DFT results

In experiments on InAs0.50Sb0.50 (alloy, zinc blende, F-43m), the band gap is 0.11 eV (film, 5 K, magneto-infrared transmission). Calculations on a (11-20)-oriented surface of CuPt-ordered In2SbAs (6.7 Å film) with HSE06 yield a calculated smallest direct gap of 1.127 eV.

As measured, LaH2 (Fm-3m) has a = 5.646 Å (diffraction) and a density of 5.14 g/cm³ (fcc). Calculations on cubic lanthanum dihydride with PBEsol yield a lattice constant a of 5.595 Å, a density of 5.344 g/cm³, a mean distance to the nearest neighbour of 2.423 Å and a shortest distance between two atoms of 2.423 Å.

Measurements on bulk C (diamond, Fd-3m) find a band gap of 5.33 eV (indirect). With SCC-DFTB+LJ (tight binding), we obtain for a (111)-oriented surface of cubic diamond (carbon) (14.4 Å film, hydrogen-capped) a calculated band gap of 7.1 eV.

In experiments on ZrGeTe (P4/nmm), the band gap is 0 eV (tetragonal ZrSiS-type (PbFCl-type), metallic, no gap). Calculations on ZrGeTe (space group No. 129) with PBE yield a calculated band gap of 0.0 eV.